DFT results

PBEsol on HSE06 geometries predicts that Cu on Ga's site in wurtzite GaN (P63mc) (charge +1, spin 3/2, about C3v symmetry, nucleus: Ga with 4 N at 1.94 to 1.96 Å, 5.2 Å from the atom with the most spin) has a nuclear quadrupole coupling constant (NQCC) of gallium-69 of 4.67 MHz and an atomic spin population (Voronoi partitioning) of -0.001 electrons.
transition-state theory on optB88-vdW//r²SCAN+rVV10 predicts that the reaction [C2H3O2]* + HfI4 → I* + [C2H3O2]HfI3 at a full inhibitor layer of acetic acid (bound by AcOH + OH* → C2H3O2* + H2O; 3.4 per nm²), less one molecule per cell, on amorphous SiO2 with 4.1 OH/nm² (surface cell area 1.45 nm², p = 10 Pa) (remark: not checked against measurements; one patch of a glass that a learned potential made; the slab has a lower form; with estimated vibrations) has a common logarithm of the net per-site reaction rate in s⁻¹ at 150 °C, competition from other reactions ignored of -6.9, a common logarithm of the net per-site reaction rate in s⁻¹ at 250 °C, competition from other reactions ignored of -3.8 and a common logarithm of the net per-site reaction rate in s⁻¹ at 350 °C, competition from other reactions ignored of -3.3.
DD-PBE0 predicts that one H substituting for O in amorphous In-Ga-Zn oxide (In:Ga:Zn = 3:2:1) (site-averaged) (remark: a learned potential made the glass; not checked against measurements; in r2SCAN it would probably ionise first at some sites) has a lowest E_b, metal-bound H → OH, single hop, charge +1 of 1.33 eV and a minimum single-hop migration barrier of H among metal sites, q = +1 of 1.60 eV.
rev-vdW-DF2 predicts that the reaction Ni(PF3)3* → Ni(PF3)2* + PF3* on Ni/Si-terminated NiSi(111) (remark: this method missed its lab check; an earlier saddle may be higher) has an activation barrier relative to the adsorbed reactant of 0.45 eV.
DFT-r2SCAN predicts that the Pt-Sn compound PtSn4 (Ccce) (unit cell chosen so that c < a < b) has a lattice constant a of 6.468 angstrom, a b lattice parameter of 11.508 angstrom and a lattice parameter c of 6.435 angstrom. In the lab, PtSn4 (Ccce) shows a = 6.418, b = 11.366, c = 6.384 Å (orthorhombic PtSn4, Ccce setting, diffraction refinement, on the paper's own axes).
DFT (LDA) gives the noncentrosymmetric orthorhombic Pca2₁ polymorph of HfO2 ((011) film, +1% biaxial strain, single domain, axis 1 = long axis, axis 3 ∥ P (fluorite reference)) (remark: not checked against measurements) an e33 of -1.50 C/m2, an e31 of -1.61 C/m2, an e32 of -1.47 C/m2, an e15 of -0.26 C/m2 and an e24 of 0.67 C/m2.
transition-state theory on rev-vdW-DF2//r²SCAN+rVV10 gives (tert-butylimido)tris(dimethylamido)tantalum adsorbed on a full inhibitor layer of aniline (bound by aniline → C6H6N* + ½ H2; 1.9 per nm²), less one molecule per cell, on bare ruthenium(0001) (1.57 nm² supercell) (remark: not checked against measurements; with estimated vibrations) an activation energy for molecular desorption from the Arrhenius equation at 250 °C of 2.34 eV, a base-10 logarithm of the rate constant for desorption of the intact molecule in s⁻¹ at 150 °C of -4.2, a base-10 logarithm of the rate constant for desorption of the intact molecule in s⁻¹ at 250 °C of 1.1 and a base-10 logarithm of the rate constant for desorption of the intact molecule in s⁻¹ at 350 °C of 4.7.
harmonic transition-state theory on r²SCAN+rVV10//rev-vdW-DF2 gives the reaction Mo(CH2CHCH2)Cp(CO)* → MoCp(CO)* + CH2CHCH2* on Mo(111) (remark: the same calculation in rev-vdW-DF2 missed its lab check on barriers; further bonds break past the saddle) a log10(k_1/s⁻¹), forward step, T = 200 °C of 9.2, a log10(k_1/s⁻¹), forward step, T = 300 °C of 10.1, a log10(k_1/s⁻¹), forward step, T = 400 °C of 10.7 and a log10 of the reverse reaction rate per site in s⁻¹ at unit coverages and 300 °C of 6.6.
ωB97M-V//ωB97X-D3(BJ) predicts that the gas-phase dissociative electron attachment e⁻ + BMe2(StBu) → BMe(StBu) + CH3⁻ (remark: not checked against measurements) has a thermochemical threshold at 0 K of 4.21 eV.
rev-vdW-DF2 gives Ru(dmbd)(CO)2 adsorbed on Ru/Si-terminated CsCl-type RuSi(110) (dmbd: 2,3-dimethylbutadiene) (remark: this method missed its lab check) a formation energy relative to Ru(s), CH4(g), H2O(g) and H2(g) of 7.35 eV.
RPBE//r²SCAN+rVV10 gives the etch step *RhCl + *Cl → RhCl2(g) (the Rh is an adatom, and takes Cl from the terrace) on Rh(111) with 1.0×10¹⁴ cm⁻² Cl adsorbed on the terrace (0.99 nm² surface cell) (remark: not checked against measurements; its electronic state is in doubt; r2SCAN+rVV10's magnetism here may be an artefact; the open-shell product is less sure) a ΔE to the separated products of 2.55 eV and a product desorption energy of 2.84 eV.
r²SCAN+rVV10//rev-vdW-DF2 gives the reaction Al(CH2CHCH2)(N(CH3)2)2* → Al(N(CH3)2)2* + CH2CHCH2* on Al/Co-terminated CoAl(110) (remark: this method puts whole depositions too far uphill; the program warned about an electronic state; the slab's lower magnetic state isn't used) a reaction energy with each species adsorbed separately of -0.21 eV.